{"compound": "In₂BaP₂", "space_group": "P2₁/m", "method": "HSE06", "calculated direct gap Eg^dir [eV]": 0.95}
{"compound": "Hf2ZrSb", "space_group": "P42/mmc", "system": "spin-orbit: if heavy", "method": "the Boltzmann equation for a metal (on r2SCAN's electron-phonon coupling, with PBEsol's spin-orbit correction)", "phonon-limited electrical resistivity at 300 K [micro-ohm cm]": 91.26, "lowest principal value of ρe-ph at 300 K from r2SCAN with any correction for spin-orbit interaction [micro-ohm cm]": 82.26, "resistivity anisotropy ρ_max/ρ_min (r2SCAN, with any spin-orbit correction)": 1.17, "r2SCAN electron mean free path at 300 K, including any spin-orbit correction [nm]": 1.2, "Drude momentum relaxation time of electrons at 300 K in r2SCAN, with any spin-orbit coupling correction included [fs]": 3.1, "electrical resistivity of a square nanowire 8 nm wide at 300 K (r2SCAN, with any SOC correction) [micro-ohm cm]": 89.8}
{"compound": "Rh₅Ti₄Ca", "space_group": "P4/mmm", "method": "r2SCAN", "magnetic moment [μB/atom]": 0.00}
{"compound": "SnBeAsP", "space_group": "I2₁2₁2₁", "method": "r2SCAN", "bulk modulus B0 [GPa]": 73}
{"compound": "A15 V₃Sb", "method": "G₀W₀@r2SCAN", "inelastic lifetime τ of 2 eV electrons in the G0W0 approximation [fs]": 6.5, "mean free path for inelastic scattering of 2 eV electrons at the G0W0 level [nm]": 1.2, "mean free path for inelastic scattering of 5 eV electrons at the G0W0 level [nm]": 0.5, "G0W0 hole lifetime at 2 eV [fs]": 4.2, "hot-hole inelastic mean free path λh at 2 eV from one-shot GW [nm]": 0.8}
{"compound": "tetragonal GeO₂", "method": "r2SCAN+U", "κL along a at 300 K (BTE, r2SCAN+U) [W m⁻¹ K⁻¹]": 39.03, "b-axis κL at 300 K from the phonon BTE with r2SCAN+U [W m⁻¹ K⁻¹]": 39.03, "phonon thermal conductivity in the c direction at 300 K from the BTE with r2SCAN+U force constants [W m⁻¹ K⁻¹]": 62.24, "maximum directional κL at 300 K from the r2SCAN+U phonon Boltzmann transport equation [W m⁻¹ K⁻¹]": 62.24, "r2SCAN+U BTE phonon MFP at 50% thermal conductivity accumulation at 300 K [nm]": 62.0, "average κL at 300 K without isotope scattering (r2SCAN+U, phonon BTE) [W m⁻¹ K⁻¹]": 49.35, "experimental value": "GeO2 (P42/mnm): thermal conductivity 52.9 W/(m K) (film, 1100 nm, along c, 300 K, time-domain thermoreflectance)"}
{"compound": "Sn₄RhNi", "space_group": "I422", "method": "r2SCAN, from the Fermi surface", "mean plasma frequency [eV]": 4.64}
{"compound": "Ag₂LaSb₂", "space_group": "P4/nmm", "system": "(001)-oriented surface", "method": "r2SCAN+rVV10", "specific surface energy [J/m^2]": 0.68}
{"compound": "Zr₅N₆", "space_group": "C2/m", "method": "r2SCAN", "lowest principal value of ρe-ph at 300 K from r2SCAN with any correction for spin-orbit interaction [micro-ohm cm]": 36.92}
{"compound": "ordered ZnTe₀.₅S₀.₅", "space_group": "P-4m2", "method": "a thermal average over PBEsol's bands (fitted to HSE06's, with spin-orbit coupling)", "electron conductivity mass m*c from the HSE06 band structure [m0]": 0.199}
{"compound": "Sc₃KSe₄", "space_group": "P6₃/mmc", "method": "r2SCAN", "volume per atom [Å^3/atom]": 23.1}
{"compound": "Ca₂GeO₄", "space_group": "Pnma", "method": "HSE06, on the structure from r2SCANh", "electronic contribution to the relative permittivity at the HSE06 level": 2.86}
{"compound": "AlTi₃O", "space_group": "Cmcm", "method": "r2SCAN", "formation energy [eV per atom]": -1.33}
{"compound": "Sc₄As₃Se", "space_group": "Cmmm", "method": "r2SCAN", "electrical resistivity of a square nanowire 8 nm wide at 300 K (r2SCAN, with any SOC correction) [micro-ohm cm]": 32.2, "Drude momentum relaxation time of electrons at 300 K in r2SCAN, with any spin-orbit coupling correction included [fs]": 20.3, "phonon contribution to the resistivity at 77 K from Ziman's formula with the r2SCAN functional and any spin-orbit coupling (SOC) correction [micro-ohm cm]": 1.69, "r²SCAN intraband plasma frequency with spin-orbit coupling correction, if any [eV]": 3.83, "phonon-limited (1/ρ)(dρ/dT) at T = 300 K [% per K]": 0.386, "resistivity anisotropy ρ_max/ρ_min (r2SCAN, with any spin-orbit correction)": 1.03}
{"compound": "face-centered cubic La", "method": "linear response in PBEsol", "remark": "relaxed again to a volume 9% smaller than its try's", "λe-ph": 2.58, "experimental value": "La (α, P63/mmc): electron–phonon coupling constant 0.76"}
{"compound": "Y3IrO6", "space_group": "R-3", "method": "r2SCAN", "volume per atom [Å^3/atom]": 13.5}
{"compound": "Ta₄GaSe₈", "space_group": "F-43m", "method": "r2SCAN, from the optical spectrum", "ωp,intra [eV]": 1.29}
{"compound": "BaSeO₃", "space_group": "P2₁/m", "method": "HSE06, on the structure from r2SCAN+rVV10", "electronic contribution to the relative permittivity at the HSE06 level": 3.14}
{"compound": "InZr2S4", "space_group": "P2/m", "method": "r2SCAN+rVV10", "magnetic moment [μB/atom]": 0.00}
{"compound": "CdTm₂Ge₂", "space_group": "P4/mbm", "system": "(301)-oriented surface", "method": "r2SCAN", "work function Φ [eV]": 3.71}
{"compound": "AgSbTe₂", "space_group": "R-3m", "method": "r2SCAN", "rms Fermi velocity [10⁵ m/s]": 5.10, "Drude plasma frequency for E ∥ a [eV]": 2.39, "plasma frequency along the b axis [eV]": 2.39, "c-axis plasma frequency [eV]": 2.38}
{"compound": "Al₂Ca₃Si₃O₁₂ garnet", "method": "r2SCAN", "reflectivity at 58.4 nm (TDDFT) [%]": 13.3, "reflectivity at 30.4 nm (TDDFT) [%]": 2.38, "1/α at 58.4 nm (TDDFT) [nm]": 6.6, "1/α at 30.4 nm (TDDFT) [nm]": 16.1}
{"compound": "spinel WNa₂O₄", "method": "r2SCANh", "calculated direct gap Eg^dir [eV]": 6.67, "crystal density [g cm⁻³]": 5.22, "signed distance to the hull of all other phases (positive above) [meV/atom]": -78}
{"compound": "NaIn2Ga", "space_group": "Pnma", "system": "(010) surface", "method": "r2SCAN+rVV10", "work function Φ [eV]": 3.81}